Calculated properties

Formula  Symmetry  Case  Theory  Remark  Result  lab value
9R perovskite barium metasilicate  -  -  G₀W₀@r²SCAN  -  minimum direct band gap Eg (G0W0 on r2SCAN) 6.65 eV; minimum direct gap minus fundamental gap from G0W0 on top of r2SCAN 0.28 eV  -
KBaP₇  P2₁/m, #11  -  HSE06  -  calculated Eg (direct) 2.40 eV  -
RuBe2Si  F-43m  -  r²SCAN  -  calculated density 5.71 g cm⁻³; cohesive energy 4.75 eV atom⁻¹; electronic density of states at the Fermi level N(EF) 0.519 per eV per atom  -
GaSb:Zn ([Zn] = 10^20.15 cm⁻³, growth temperature 700 °C, anion share 0.85)  -  -  Ours   (r²SCAN)  -  log10 of the hole concentration in cm⁻³ 20.15; log10 of the compensating charge concentration in cm⁻³ 15.67; chemical-potential supersaturation -0.510 eV  -
potassium pentafluorotellurate  Pnma, #62  -  r²SCAN  -  volume 17 Å³ per atom  KTeF5 (Pbcm): volume 17.48 Å³/atom (diffraction)
PtTh₂N₂  P3̄m1, #164  -  HSE06  -  calculated Eg (direct) 1.15 eV  -
barium hydride fluoride  P6̄2m, #189  -  HSE06  -  calculated energy band gap 4.5 eV  -
LaThAu  Pnma, #62  -  r²SCAN+rVV10  -  maximum local magnetic moment 0.08 μB; saturation magnetization 0.02 T; abs((N_↑ − N_↓)/(N_↑ + N_↓)) at EF 0.0 %; energetic preference for ferromagnetism over the lowest-lying alternative ordering 2 meV per magnetic atom  -
Mn(OH)₂·2H₂O  C2/m, #12  -  r²SCAN+rVV10  -  ΔEf -1.0 eV atom⁻¹  -
LiMgHfPd  P4/nmm, #129  -  PBEsol  -  net magnetic moment μ 0.0 μB per atom  -
YPd2Si  Pnma  -  r²SCAN  -  calculated density 7.82 g cm⁻³; energy above the lowest-energy combination of other phases -12 meV atom⁻¹; cohesive energy 5.25 eV atom⁻¹; electronic density of states at the Fermi level N(EF) 0.36 per eV per atom  -
Nb₅B₈S₂  P3̄m1, #164  -  r²SCAN  -  volume 11 Å³ per atom  -
lead bromide iodide  Pnma, #62  hydrogen interstitial  the study of a defect (r²SCAN+rVV10, against HSE06's band edges)  -  defect formation energy E_f (EF at midgap, most favorable chemical potentials) 1.72 eV  -
SmNi₂P₂  I4/mmm, #139  -  r²SCAN  -  calculated density 7.62 g cm⁻³; energy above the lowest-energy combination of other phases -16 meV atom⁻¹; electronic density of states at the Fermi level N(EF) 0.33 per eV per atom  -
orthorhombic NaTaO3  Pnma  -  DD-r²SCANH with spin-orbit coupling  -  calculated energy band gap 4.8 eV  band gap 4.0 eV (perovskite, powder, diffuse reflectance)
Cu₆Ga₄S₉  P1, #1  -  r²SCAN  -  calculated density 4.59 g cm⁻³; energy above the lowest-energy combination of other phases 43 meV atom⁻¹; cohesive energy 3.82 eV atom⁻¹  -
Nb₂Mo₃O₁₄  Cm, #8  -  HSE06  -  calculated Eg (direct) 3.61 eV  -
Fe2TiSi  Fm-3m  (311) surface, no spin  r²SCAN  -  workfunction 3.7 eV  -
N₂/MgO(001) (Cd site, ε = −1%)  -  -  VASP (PBE-D3)  -  Eb 0.0627 eV  -
Y2H3S  P4/nmm  (001) surface  r²SCAN+rVV10  -  workfunction 4.1 eV  -
LiSi₈BO₁₈  P1, #1  neutral silicon vacancy, Si-rich regime  r²SCAN  -  formation energy 12.2 eV  -
lithium monoboride  P6₃/mmc, #194  (101̄0) face  PBE  -  surface energy 0.6 J/m²  -
ThRhP  P-6m2  -  r²SCAN  -  ΔEf -1.4 eV atom⁻¹  -
1.06 um GaInP₂ (dopant conc. 3E+16 cm-3)  -  -  VASP (mBJ)  -  V_(BR) 57.4 V; impact-ionization threshold energy of electrons Eth,e 3.15 eV; field at which the hole impact ionization coefficient reaches 10⁴ cm⁻¹ 0.579 MV/cm  -
configuration 872783 of 1 Si and 4 H added to Si(001)  -  -  Ours   (PBEsol)  -  energy change from the start -1.03 eV  -
Ge with 5% Si, doped with 10^19.9 cm⁻³ Ga, grown at 850 °C  -  -  Ours   (r²SCAN)  an upper limit  log10 of the compensating charge concentration in cm⁻³ 12  -
K₃CuO₂  I4/mmm, #139  (100) face  r²SCAN+rVV10  -  ionization energy calculated with the slab's functional 2.98 eV; electron affinity (EA) from the exchange-correlation functional used for the slab 1.36 eV  -
RhIrO3  P21/c  -  r²SCAN  -  volume 10 Å³ per atom  -
Hg in Al12Ga24N36  -  -  VASP (HSE06 on PBE+U geometries)  -  log10 of the capture coefficient for holes -11.3 cm³/s; temperature of the DLTS peak 599 K; radiative electron-capture coefficient Cn 0.328 10⁻¹³ cm³/s  -
BaLaCuO4  I4mm  neutral O vacancy  r²SCAN  -  change in net spin moment caused by a single vacancy 0.00 μB  -
BC₂N  R3m, #160  -  r²SCAN  -  volume 6 Å³ per atom  -
delta3-molybdenum mononitride  -  (202̄1) face  r²SCAN  -  surface energy 2.4 J/m²  -